Simulation summary

antiperovskite Ca3PbO (space group Pm-3m, no. 221)
functional: HSE06 with spin-orbit coupling
HSE06 band gap reduction due to spin-orbit coupling: 0.41 eV

Na4CuO4 (space group P-1)
functional: r2SCAN
ρ: 3.01 g/cm³
atomisation energy per atom: 3.35 eV/atom

Cs3Zr2Cl9 (space group R-3c, no. 167), compare: mixture
functional: RPBE against the same mixture
E_RPBE(compound) − E_RPBE(competing-phase mixture): 20 meV/atom

potassium metavanadate (space group Cmcm, no. 63)
functional: r2SCAN
volume per atom: 18 Å3/atom
experiment: KVO3 (Pbcm): volume 15.87 Å³/atom (diffraction)